{"compound": "monoclinic Be5ZnO6", "space_group": "Cm", "system": "-1% biaxial strain in the (001) plane", "method": "SevenNet-0+D3(BJ) (machine-learned potential)", "strain-induced change in total energy [meV/atom]": 2.088, "mean in-plane normal stress in the tension-positive convention [GPa]": -4.460}
{"compound": "orthorhombic InBAsSb", "space_group": "Pmm2", "system": "-0.5% biaxial strain in the (001) plane", "method": "DFT (PBEsol)", "a-axis lattice constant [Å]": 3.411, "b-axis lattice constant [Å]": 4.027, "lattice constant c [Å]": 6.455, "density [g/cm^3]": 6.035, "mean nearest-neighbour distance [Å]": 2.276, "d_min(B–first shell) [Å]": 2.060}
{"compound": "monoclinic PdNiGe2", "space_group": "P2_1/m", "method": "WC+SOC", "N(E) within ~0.2 eV of EF [states/eV per atom]": 0.373}
{"compound": "orthorhombic VWCN", "space_group": "Pmm2", "method": "DFT (PBE)", "density [g/cm^3]": 11.18, "mean nearest-neighbour distance [Å]": 2.132, "a-axis lattice constant [Å]": 2.765, "b-axis lattice constant [Å]": 2.854, "lattice constant c [Å]": 4.907, "mean distance between the vanadium site and the 6 closest atoms [Å]": 2.128}
{"compound": "hexagonal CoCu", "space_group": "P6_3/mmc", "method": "DFT (PBEsol)", "total magnetic moment per atom [Bohr magnetons per atom]": 0.77}
{"compound": "WAlN2", "space_group": "P3m1", "method": "MACE-MPA-0 (machine-learned potential)", "volume per atom [Å³/atom]": 11.1}
{"compound": "monoclinic Ga4SnO8", "space_group": "C2/m", "system": "+4.5% biaxial strain in the (100) plane", "method": "DFT (PBE)", "volume per atom [Å³/atom]": 12.5}
{"compound": "Zr4SiC", "space_group": "Imma", "system": "-0.8% biaxial strain in the (001) plane", "method": "DFT (PBE)", "N(E) within ~0.4 eV of EF [states/eV per atom]": 0.660}
{"compound": "orthorhombic ordered Sn0.25Ge0.25Si0.5O2", "space_group": "Imm2", "method": "HSE06 hybrid DFT", "theoretical electronic band gap [eV]": 4.55}
{"compound": "tetragonal WSi2", "space_group": "I4/mmm", "system": "-1% biaxial strain in the (100) plane", "method": "DFT (PBEsol)", "remark": "without LO-TO splitting", "maximum zone-center phonon frequency (no LO-TO splitting) [cm⁻¹]": 467, "experiment": "WSi2 (I4/mmm): highest zone-centre phonon 450 cm⁻¹ (film, Raman scattering)"}
{"compound": "HgZnS2", "space_group": "P63mc", "system": "at 4.5 GPa", "method": "PET-MAD-S 1.6 (machine-learned potential)", "volume per atom [Å³/atom]": 21.3}
{"compound": "cubic AuBr", "space_group": "F-43m", "method": "PET-OMAD-S (machine-learned potential)", "volume per atom [Å³/atom]": 28.3, "experiment": "AuBr (I41/amd): volume 27.85 Å³/atom (diffraction)"}
{"compound": "monoclinic Mg4CuBi2Sb3", "space_group": "Pm", "method": "revTPSS", "remark": "doubtful: so small a gap may close between the k-points", "theoretical electronic band gap [eV]": 0.02}
{"compound": "Co3InPbS2", "space_group": "R-3m", "method": "DFT (PBEsol)", "theoretical electronic band gap [eV]": 0.15}
{"compound": "orthorhombic ordered W0.75Mo0.25SeTe", "space_group": "Pmm2", "system": "+3% biaxial strain in the (010) plane", "method": "PBE+D3(BJ)", "remark": "doubtful", "strain-induced change in total energy [meV/atom]": 21.34}
{"compound": "cubic Mo6TiPt", "space_group": "Pm-3", "method": "WC", "remark": "doubtful", "N(E) within ~0.2 eV of EF [states/eV per atom]": 0.489}
{"compound": "trigonal AlB3N2P2", "space_group": "P3m1", "system": "-2.4% biaxial strain in the (0001) plane", "method": "r2SCAN+D3(BJ)", "remark": "doubtful", "strain-induced change in total energy [meV/atom]": 25.78}
{"compound": "cubic ordered Cs0.5Li0.5TaO3", "space_group": "Fm-3m", "method": "MACE-MPA-0+D3(BJ) (machine-learned potential)", "G_VRH [GPa]": 113.1, "modulus of elasticity (Hill average) [GPa]": 281.7}
{"compound": "monoclinic Bi2RuFeO6", "space_group": "C2/m", "method": "HSE03", "total magnetic moment per atom [Bohr magnetons per atom]": 0.60}
{"compound": "tetragonal Ta2S5", "space_group": "I4/mmm", "system": "at 3 GPa", "method": "LAK", "remark": "doubtful: it includes the strain energy of another functional's geometry", "relative enthalpy ΔH vs. the Cmmm polymorph [meV/atom]": 278.4}
{"compound": "rhombohedral ordered KTa0.5Nb0.5O3", "space_group": "R3m", "system": "-2.25% biaxial strain in the (0001) plane", "method": "DFT-LDA", "a-axis lattice constant [Å]": 5.455, "lattice constant c [Å]": 13.94, "density [g/cm^3]": 6.214}
{"compound": "PtNi3Ge2Si2", "space_group": "Pm", "method": "SevenNet-0 (machine-learned potential)", "bulk modulus [GPa]": 146}
{"compound": "trigonal K3Bi2PS6", "space_group": "P-3m1", "method": "HSEsol", "theoretical electronic band gap [eV]": 0.48}
{"compound": "ferroelectric orthorhombic HfO2", "method": "LAK", "volume per atom [Å³/atom]": 11.3, "experiment": "HfO2 (P21/c): volume 11.53 Å³/atom (diffraction)"}
{"compound": "hexagonal BaBe3O4", "space_group": "P-62c", "method": "DFT (PBEsol)", "theoretical lowest direct band-gap energy E_dir [eV]": 4.259}
{"compound": "CoNi3GeSi3", "space_group": "Pm", "method": "MACE-MPA-0 (machine-learned potential)", "bulk modulus [GPa]": 161}
{"compound": "CdCrNiO4", "space_group": "Cmcm", "method": "PBE+U", "a-axis lattice constant [Å]": 6.041, "b-axis lattice constant [Å]": 9.190, "lattice constant c [Å]": 6.555}
{"compound": "rhombohedral Li16Sb2N8O", "space_group": "R-3", "system": "at 3 GPa", "method": "PBE0@PBE", "theoretical lowest direct band-gap energy E_dir [eV]": 4.425}
{"compound": "tetragonal TiVO4", "space_group": "I-4m2", "method": "PW91", "total magnetic moment per atom [Bohr magnetons per atom]": 0.17}
{"compound": "TiV2NbO8", "space_group": "Cmm2", "system": "-3% uniaxial strain along [001]", "method": "DFT (PBEsol)", "total magnetic moment per atom [Bohr magnetons per atom]": 0.25}
{"compound": "orthorhombic CaCdS2O8", "space_group": "Amm2", "system": "+1.2% uniaxial strain along [100]", "method": "DFT-LDA", "theoretical electronic band gap [eV]": 3.25}
{"compound": "alpha-GaPO4", "method": "DFT-LDA", "remark": "doubtful: it includes the strain energy of another functional's geometry", "formation energy from the elements [eV/atom]": -2.31, "experiment": "formation enthalpy -1413 kJ/mol (trigonal)"}